First-principles data

Compound; Symmetry; Case; Functional; Average volume per atom [Å³/atom]; measured
CoPdGe2; Pmc21, No. 26; (1+1) SL; PET-OMat-S (machine-learned potential); 15; -
TaNb3Co2Ni2; I4mm, No. 107; (1+1) SL; HISS; 14; -
LaZrP2; R-3m, No. 166; -; DFT-r2SCAN; 22; -
YNi2Ge2; P4/nmm, No. 129; -; HSE12s; 16; -
NiIn2; I4/mcm, No. 140; -; DFT-r2SCAN; 19; -
Hf2SiGeO8; I-4m2, No. 119; (1+1) SL; DFT-r2SCAN; 11; -
K2Au4AsP; C2, No. 5; (3+3) SL; DFT-PBEsol; 31; -
BaCaAg; Cmcm, No. 63; -; DFT-PBEsol; 35; -
1T-ZrTe2; P-3m1; -; rev-vdW-DF2; 30; -
Ca3MgC; Pm-3m, No. 221; -; DFT-r2SCAN; 28; -
Ba3PtPd8; R-3m, No. 166; -; DFT-HSE06; 20; -
Zr4CoRh; P4/nmm, No. 129; (2+2) SL; DFT-r2SCAN; 19; -
TaNbZn4Tl2; P4/mmm, No. 123; (1+1) SL; DFT-r2SCAN; 17; -
SrMg2As2; I4/mmm, No. 139; -; PET-MAD-S 1.6 (machine-learned potential); 24; -
BiInAs2; R3m, No. 160; -; DFT-PBEsol; 24; -
CuInSeS; Pm, No. 6; (2+2) SL; DFT-HSE06; 23; -
ZrHfCrSe; Pmma, No. 51; (2+2) SL; DFT-r2SCAN; 19; -
NbPd2; Immm, No. 71; -; DFT-r2SCAN; 16; -
Nb6TlIn; P-4m2, No. 115; (2+2) SL; DFT-PBEsol; 18; -
Co5Cu; P-6m2, No. 187; -; EAM (force field); 11; -
SnTe; P63/mmc, No. 194; -; DFT-PBEsol; 32; SnTe (Fm-3m): volume = 31.55 Å³/atom (diffraction)
Pt2Al3; P-3m1, No. 164; -; DFT-PBEsol; 16; -
Fe3AlSiGe; Pmma; 2 + 2 superlattice; DFT-r2SCAN; 11; -
ZrGeO4; I41/a, No. 88; -; LAK; 11; volume = 10.41 Å³/atom (diffraction)